GFN1-xTB (tight binding) gives rhombohedral ordered InP0.5As0.5 in R-3m a lowest optical phonon at the zone centre (negative if imaginary) of 23.91 cm⁻¹. Experiment gives unstrained BeH2 (amorphous) a density of 0.65 g/cm³ (298 K). r²SCAN gives tetragonal BeH2 in I-42d ([100] axis strained uniaxially by -1.2%) a lattice constant c of 6.065 Å, a density of 0.765 g/cm³, a mean distance to the nearest neighbour of 1.425 Å, a shortest distance from H to its first shell of neighbours of 1.424 Å, a longest distance from H to its first shell of neighbours of 1.426 Å and a mean transverse strain of 0.059 %. QSGW predicts that cubic BaSrYAsO6 in F-43m has a theoretical smallest direct gap of 7.120 eV. PBEsol gives tetragonal BeInAlTe4 in I-4 a shear modulus (Hill average) of 20.27 GPa, a Young's modulus (Hill average) of 51.00 GPa, an elastic constant C11 of 51.77 GPa, an elastic constant C12 of 22.70 GPa, an elastic constant C13 of 28.40 GPa and an elastic constant C33 of 54.94 GPa. LDA gives tetragonal ordered Sc0.75In0.25N in P4/mmm a volume of 11.3 Å³/atom. r²SCAN gives SrMgAg5 in I-4m2 (+0.75% uniaxial strain along [001]) a lattice constant a of 7.250 Å, a lattice constant c of 5.527 Å, a density of 7.445 g/cm³, a mean distance to the nearest neighbour of 2.844 Å, a shortest distance from Sr to its first shell of neighbours of 3.139 Å and a longest distance from Sr to its first shell of neighbours of 3.404 Å. Measurements on unstrained Si (Fd-3m) find a volume of 20.02 Å³/atom (300 K, diffraction). r²SCAN gives open-framework Si (Si24) in Cmcm (-1.6% uniaxial strain along [010]) a volume of 21.5 Å³/atom. HSE06 gives HfNi4 in I4/m (remark: without LO-TO splitting) a highest zone-center phonon frequency of 237 cm-1. PET-OMAD-S (machine-learned potential) gives hexagonal Ti4InC2As in P-6m2 a bulk modulus of 143 GPa. r²SCAN gives rhombohedral YInS2 in R-3m a density of 4.316 g/cm³, a mean distance to the nearest neighbour of 2.866 Å, a lattice constant a of 3.985 Å, a lattice constant c of 22.48 Å and a mean distance from the Y site to its 6 nearest neighbours of 2.751 Å. r²SCAN predicts that tetragonal ZnGa2GeN4 in I-42m (biaxial ε∥ = +3%, (001) plane) has a strain normal to the (001) plane of -3.445 %. SOGGA gives monoclinic Hg2OTe in Cm a formation energy of -0.12 eV/atom.